Calculated properties

HSE gives hafnium tin oxide (HfSnO4) (Pmmm) a computed Eg^dir of 3.02 eV and a computed band gap with SOC of 3.02 eV.
HSE gives Na2TiGeO5 (P4/nmm) a computed Eg^dir of 5.51 eV and a computed band gap with SOC of 5.33 eV.
HSE gives TiLiSiO4 (Pnma) a computed Eg^dir of 3.03 eV, a crystallographic density Dx of 3.41 g/cc and a formation energy with respect to competing phases of 4 meV atom⁻¹.
HSE predicts that lithium zinc oxide (Li2ZnO2) (P6_3/mmc) has a computed Eg^dir of 3.69 eV.
HSE predicts that cesium copper molybdenum oxide (CsCuMo3O10) (P2_1/m) has a computed Eg^dir of 2.14 eV, a crystallographic density Dx of 4.68 g/cc and a formation energy with respect to competing phases of 30 meV atom⁻¹.
HSE predicts that Ac2SbN (P4/nmm) has a computed Eg^dir of 0.37 eV and a computed band gap with SOC of 0.15 eV.
HSE gives magnesium tantalum oxide (MgTa2O6) (P321) a computed Eg^dir of 5.15 eV and a computed band gap with SOC of 5.12 eV. In the lab, MgTa2O6 (P42/mnm) shows a band gap of 4.28 eV (absorption edge in optical transmission).
HSE predicts that potassium indium vanadium nitride (KIn2VN4) (P3_121) has a computed Eg^dir of 2.66 eV.